compound & symmetry & theory & result & expt. \\
\hline
tetragonal yttrium tetraboride & P4/mbm, No. 127 & PBEsol, Reuss's bound at 300 K & Reuss bulk modulus at 300 K by PBEsol 177.1 GPa & bulk modulus = 185 GPa (powder, high-pressure X-ray diffraction) \\
tetragonal Rb$_2$MnOF$_4$ & P4/mmm, No. 123 & r2SCAN+U & formation energy -2.70 eV per atom & - \\
cubic Sr$_2$CrOsO$_6$ & Fm$\bar{3}$m, No. 225 & DFT (r2SCAN) & calculated least direct gap 1.58 eV & - \\
tetragonal CaCdF$_4$ & P4/mmm, No. 123 & AFQMC on cohesion (with the RPA's size correction) & cohesive energy by AFQMC 4.39 eV per atom; share of the cohesive energy that comes from correlation 26 % & - \\
orthorhombic CoMoTeO$_6$ & P2$_1$2$_1$2, No. 18 & r2SCAN+U+rVV10 & density 5.44 g/cm³; energy above competing phases 12 meV/atom & - \\
cubic LiY$_2$Pt & Fm$\bar{3}$m, No. 225 & DFT (r2SCAN) & density 7.25 g/cm³; energy above competing phases 46 meV/atom; cohesive energy 4.58 eV/atom; states at Fermi level 0.79 per eV per atom & - \\
tetragonal NaLiThTeO$_6$ & P4$_2$/m, No. 84 & DFT (r2SCAN) & formation energy -2.35 eV per atom & - \\
monoclinic Fe$_3$O$_4$F & Cc, No. 9 & r2SCAN+U & volume 10.4 Å³ per atom & - \\